We ran r2SCAN0 on γ-WAg2O4 in Fd-3m, no. 227 (based on the r2SCAN crystal structure) and found that its theoretical least direct gap is 4.36 eV. Measurements on it find a band gap of 3.21 eV (powder, diffuse reflectance).
When Ge (based on the r2SCAN crystal structure) is calculated with G₀W₀@r2SCAN, the theoretical band gap is 0.77 eV.
We ran r2SCAN+D3 on MnP-type PtGe in Pnma, no. 62 and found that its volume is 16.1 Å³ per atom. In experiments on it, the volume is 16.14 Å³/atom (diffraction).
We ran DFT-PBEsol on α-WSi2 and found that its elastic constant C33 is 564 GPa, its elastic constant C44 is 211 GPa and its elastic constant C66 is 213 GPa. As measured, it has a C33 of 552.3 GPa, a C44 of 211.6 GPa and a C66 of 217.5 GPa.
When monoclinic Sn2P2Se6 in P21/c, no. 14 is calculated with revPBE+D3, the energy of formation is -0.25 eV per atom.
We ran revPBE on Ruddlesden-Popper Sr2TiO4 in I4/mmm and found that its highest phonon at Γ with LO-TO splitting is 665 cm⁻¹.
When corundum-type V2O3 in R-3c is calculated with r2SCAN+rVV10, the lattice constant a is 4.941 Å and the lattice constant c is 13.938 Å. Measurements on it find a = 4.951 Å (corundum).
We ran SCAN on gurimite (V2Ba3O8) and found that its theoretical band gap is 4.21 eV. In experiments on V2Ba3O8 (R-3m), the optical gap is 4.0 eV (rhombohedral, fundamental absorption boundary, optical absorption).
We ran HSEsol on BaV2O6·H2O in P212121 and found that its elastic constant C33 is 37.2 GPa, its elastic constant C44 is 13.6 GPa and its elastic constant C66 is 27.4 GPa.
When orthorhombic W3Al2O12 in Pbcn, no. 60 is calculated with PBE0, the theoretical least direct gap is 7.03 eV.
We ran r2SCAN+D3 on cubic Co3O4 (remark: D3 may have made this false; the highest of several; with HSE06's ε∞) and found that its LO phonon at Γ is 717 cm⁻¹.
We ran rVV10, under hydrostatic pressure on wolframite-type WMgO4 in P2/c, no. 13 and found that its bulk modulus is 140 GPa. When it is measured, the bulk modulus is 144 GPa (single crystal, high-pressure single-crystal diffraction of Macavei and Schulz).
When BaCoF4 in Cmc21 is calculated with PBE+U (remark: of the electrons alone, at long wavelengths), the refractive index is 1.59 and the birefringence is 0.0532.
We ran DFT-PBEsol on tetragonal LaOCl in P4/nmm, no. 129 and found that its lattice constant a is 4.072 Å and its lattice constant c is 6.844 Å. Measurements on LaOCl (P4/nmm) find a = 4.119, c = 6.883 Å (PbFCl type).
We ran DFT-PBE on cubic Os4LaSb12 in Im-3, no. 204 and found that its energy of formation is -0.18 eV per atom.
When cubic TaTl3S4 in I-43m, no. 217 is calculated with HSEsol, the theoretical least direct gap is 3.19 eV. In experiments on it, the band gap is 2.7 eV (optical absorption edge).
When zinc-blende BAs is calculated with HSEsol, the elastic constant C33 is 302 GPa, the elastic constant C44 is 164 GPa and the elastic constant C66 is 164 GPa. In the lab, it shows a C44 of 149 GPa (cubic, single crystal, 298 K).
We ran HSE06, corrected for spin-orbit coupling on beta-CdTeO3 and found that its theoretical least direct gap is 3.96 eV.
We ran vdW-DF3-opt2 on orthorhombic AlYO3 and found that its volume is 10.2 Å³ per atom. When AlYO3 (P63/mmc) is measured, the volume is 12.34 Å³/atom (diffraction).
When corundum-type Ta2Mg4O9 is calculated with optB86b-vdW, the lattice constant a is 5.178 Å and the lattice constant c is 14.073 Å. When it is measured, a = 5.163, c = 14.035 Å (single crystal, single-crystal X-ray diffraction).
When orthorhombic CdYCsSe3 in Cmcm, no. 63 is calculated with PBE0, the theoretical least direct gap is 3.75 eV. Measurements on CdYCsSe3 (Cmcm) find an optical gap of 2.54 eV (for light along the 11.1 Å axis, at an unstated temperature, by optical absorption, on a single crystal).
We ran BLYP on tetragonal Fe2As in P4/nmm, no. 129 and found that its energy of formation is 0.06 eV per atom.
When filled skutterudite Fe4CeP12 (based on the r2SCAN crystal structure) is calculated with r2SCANh, the theoretical band gap is 1.14 eV. As measured, it has an optical gap of 0.23 eV (filled skutterudite, optical).
We ran r2SCAN+rVV10 on orthorhombic NiLa3 in Pnma, no. 62 and found that its energy of formation is -0.16 eV per atom. Measurements on it find a formation enthalpy of -52.1 kJ/mol.